orthorhombic GeS in Pnma, sheet, 3 layers | rev-vdW-DF2 | calculated band-gap energy 1.36 eV; vs observed: GeS (Pnma): band gap = 1.6 eV (nanostructure, 60 layers, absorption edge)
FeCoB in Pbcm, No. 57 | PBE | lattice parameter a 5.026 angstrom | unit-cell parameter b 5.031 angstrom | lattice constant c 4.204 angstrom | ρ 7.847 g/cm3 | average nearest-neighbor distance 2.132 angstrom | shortest interatomic distance 2.102 angstrom
cubic rubidium hexaiodostannate(IV) | PBEsol | enthalpy of formation -1.08 eV per atom
diantimony tritelluride, arsenic-on-tellurium substitution (As$_{Te}$) (6-fold site) in a sheet, biaxial strain ε$_∥$ = -2%, As doping level 16.7% | PBE | thickness between the outermost atoms 7.380 angstrom | doped-site bond distance d$_{avg}$, averaged over the 6 nearest neighbours 2.995 angstrom | relative change in area per atom 0.000 %
AuGa in Pnma, No. 62, (010)-oriented surface, slab thickness = 5.6 Å | r2SCAN (remark: doubtful) | electronic DOS in a window of about ±0.2 eV centered on the Fermi energy 0.299 states/eV per atom
InBP2 in R3m, (11-20) surface, 3.7 Å film | PBEsol | ionisation energy 5.39 eV
InAlO$_3$ in Cm, No. 8 | MACE-MPA-0 (machine-learned potential) | enthalpy of formation -2.30 eV per atom
ordered SnS$_{1.25}$Te$_{0.5}$Se$_{0.25}$ in Pm, No. 6 | r²SCAN+rVV10 | electronic DOS in a window of about ±0.4 eV centered on the Fermi energy 0.151 states/eV per atom
LiYNCl in R3m, No. 160 | MACE-MPA-0 (machine-learned potential) | atomic volume 16.6 A^3/atom
SnGe$_4$Si$_7$ in Cm, No. 8, phosphorus-on-silicon substitution (P$_{Si}$) (site 2 of 7), 3.57% P doping | r2SCAN | lattice parameter a 20.52 angstrom | unit-cell parameter b 3.956 angstrom | lattice constant c 6.893 angstrom | doped-site bond distance d$_{avg}$, averaged over the 4 nearest neighbours 2.389 angstrom | change in average atomic volume -0.224 %
Zr$_6$CN$_3$ in R3, No. 146, fluorine-on-nitrogen substitution (F$_{N}$) (site 3 of 3), 1/9 substitution | PBE | substitutional energy -0.41 eV
S-phase MgCuAl$_2$, (001)-oriented surface, slab thickness = 7.0 Å | r2SCAN | work function φ 4.03 eV
GeSiO4 in P21/c | SCAN | electron effective mass m* 0.37 m_e
CuZnS$_2$ in P3m1, No. 156 | PBE | C$_{33}$ 129.6 GPa | C$_{44}$ 20.10 GPa
ordered YCI$_{0.25}$Br$_{0.75}$, 2D sheet | PBE (remark: doubtful) | work function φ 4.40 eV
moganite (silicon(IV) oxide), (001)-oriented surface, slab thickness = 3.4 Å | TPSS (remark: doubtful: it includes the strain energy of another functional's geometry) | surface formation energy 0.79 J/m²; vs observed: SiO2 (amorphous): mean surface energy = 0.259 J/m² (296 K, surface in air, HF solution calorimetry)
Ga$_6$P$_5$As in P3m1, No. 156, neutral arsenic antisite on the gallium site (As$_{Ga}$) (site 2 of 6), relative to the pure elements, supercell of 36 atoms | r2SCAN | ΔE$_f$ 2.71 eV
copper, (001)-oriented surface, slab thickness = 10.9 Å | PBE | surface formation energy 1.42 J/m²; vs observed: Cu (Fm-3m): mean surface energy = 1.65 J/m²
ordered WS$_{1.5}$Se$_{0.5}$ in Cm, No. 8 | LDA | calculated minimum direct energy gap 1.478 eV
K3AuGe4 in Pmmn, (100) surface, 16.4 Å film | PBEsol | average nearest-neighbor distance 2.799 angstrom | film thickness t from the outermost nuclear positions 15.80 angstrom | shortest interatomic distance 2.539 angstrom
Fe$_2$Ni in P$\bar{3}$m1, No. 164, (10$\bar{1}$0)-oriented surface, slab thickness = 7.0 Å | EAM (force field) | surface formation energy 1.90 J/m²
w-boron nitride, (11$\bar{2}$0)-oriented surface, slab thickness = 7.6 Å | PBEsol | electron affinity 2.76 eV; vs observed: BN (cubic, F-43m): electron affinity = -0.3 eV
InGa$_2$As$_2$Sb in P3m1, No. 156, (11$\bar{2}$0)-oriented surface, slab thickness = 6.4 Å | LDA (remark: doubtful: it includes the strain energy of another functional's geometry) | surface formation energy 0.60 J/m²
ordered MgSi$_{0.75}$Ge$_{0.25}$N$_2$ in P1, No. 1 | PBE+D3 (remark: doubtful: it includes the strain energy of another functional's geometry) | MgGeN$_2$–MgSiN$_2$ mixing energy (Pna21 endmembers as reference) 5.164 meV per atom